Computed values

Au$_{2}$HgGeTe$_{4}$ (space group I$\bar{4}$2m) was studied in GGA-PBEsol, where its elastic stiffness constant C$_{33}$ equals 60.08 GPa, its elastic stiffness constant C$_{44}$ equals 22.32 GPa, its Hill-averaged Poisson ratio equals 0.374, its v$_{L}$ (polycrystal) equals 3.027 km s⁻¹, its isotropic aggregate V$_{S}$ equals 1.357 km s⁻¹ and its θ$_{D}$ from elastic constants equals 145.1 K.
Within PET-MAD-S 1.6 (machine-learned potential), In$_{5}$PAs$_{2}$Sb$_{2}$ (space group C2/m) (remark: without LO-TO splitting) is found to have a highest phonon wavenumber at q = 0 (without LO–TO splitting) of 219 cm⁻¹.
CsK$_{2}$Au$_{3}$Bi$_{2}$ (space group R$\bar{3}$m) was studied in LAK, where its cell volume per atom equals 35.8 Å³ per atom.
Within r2SCAN+D3(BJ), RbMg$_{4}$P$_{2}$Bi (space group P4/mmm) is found to have an enthalpy of formation of -0.61 eV per atom.
GeS$_{2}$ (germanium disulphide) (space group I$\bar{4}$2d) was studied in SevenNet-0 (machine-learned potential), where its cell volume per atom equals 25.1 Å³ per atom. When it is measured, the volume is 22.88 Å³/atom (diffraction).
AgNaSn$_{2}$I$_{6}$ (space group R3) was studied in SevenNet-0 (machine-learned potential), where its elastic stiffness constant C$_{44}$ equals 4.72 GPa, its Hill-averaged Poisson ratio equals 0.328, its v$_{L}$ (polycrystal) equals 1.879 km s⁻¹, its isotropic aggregate V$_{S}$ equals 0.951 km s⁻¹ and its θ$_{D}$ from elastic constants equals 92.39 K.
BaCd$_{4}$La (space group F$\bar{4}$3m) was studied in r²SCAN, where its bulk resistivity at room temperature equals 45.9 micro-ohm cm.
Within AM05, Ag4SiGeSe2S4 (space group Cm) (remark: doubtful: it includes the strain energy of another functional's geometry) is found to have an enthalpy of formation of -0.23 eV per atom.
Within GGA-PBEsol, Ag4OBrI (space group I4mm) (on the lattice of Na4OBrI) is found to have a theoretical band gap of 0.00 eV.
Within HISS, CsMgBiBr$_{6}$ (space group P312) is found to have a theoretical band gap of 4.68 eV.
Within r2SCAN+rVV10, In$_{4}$O$_{5}$Te (space group C2/m) is found to have a cell volume per atom of 17.0 Å³ per atom.
Within WC, MgPtZnIn (space group F$\bar{4}$3m) is found to have a DOS near E$_{F}$ (about ±0.2 eV) of 0.299 states/eV per atom and an average v$_{F}$ of 10.83 10⁵ m/s.